Simulation summary

Task: estimate the DFT-LDA result for GaBAl2As2Sb2 (Cm).
Answer: V/N 22.7 A^3/atom

Task: estimate the Tersoff (force field) result for ordered Si₀.₁₂₅Ge₀.₈₇₅ (No. 215).
Answer: V/N 22.3 A^3/atom

Q: What does PET-MAD-S 1.6 (machine-learned potential) give for Hf₂Zr₃Si₂N₃ (No. 71)?
A: The V/N is 14.9 A^3/atom.

Q: What does DFT (PBEsol) give for HfZr₂TiO₈ (No. 21)?
A: The V/N is 13.4 A^3/atom.

Q: What does DFT (PBEsol) give for NbN (No. 109)?
A: The V/N is 10.7 A^3/atom.
As measured, NbN (Fm-3m) has a volume of 10.57 Å³/atom (diffraction).

Q: What does DFT (PBE) give for ScCuSi (No. 189)?
A: The V/N is 15.7 A^3/atom.

Task: estimate the DFT (r2SCAN) result for KRbSr2Cl6 (Cmmm).
Answer: V/N 33.6 A^3/atom

Task: estimate the vdW-DF result for TiW₂NiGe₈ (No. 6).
Answer: V/N 17.5 A^3/atom